DFT results

With r2SCAN, we obtain for Sn4CuPt3Sr2 [P-4m2] a V/N of 23.0 A^3/atom.
With LDA, we obtain for CrSCl [P3m1] a V/N of 18.0 A^3/atom.
With PET-OMat-S+D3(BJ) (machine-learned potential), we obtain for OsO4 [I-42m] a V/N of 16.5 A^3/atom. Experimentally, OsO4 (C2) has a volume of 16.43 Å³/atom (diffraction).
Calculations on NbRu6Si5 [Cmmm] with r2SCAN yield a V/N of 13.0 A^3/atom.
Calculations on Na3Ba3As2Bi [P-62m] (under 3 GPa) with r2SCAN yield a V/N of 29.6 A^3/atom.
With PET-MAD-S 1.6 (machine-learned potential), we obtain for Ta2WSiC4 [P3m1] (+1.5% biaxial strain in the (0001) plane) a V/N of 13.0 A^3/atom.
With rMS-RPBEl, we obtain for CdSe [P3121] a V/N of 26.3 A^3/atom. Experiment gives CdSe (P63mc) a volume of 28.05 Å³/atom (diffraction).
With r2SCAN, we obtain for Pt2Ti4Si3Ge [Amm2] a V/N of 14.9 A^3/atom.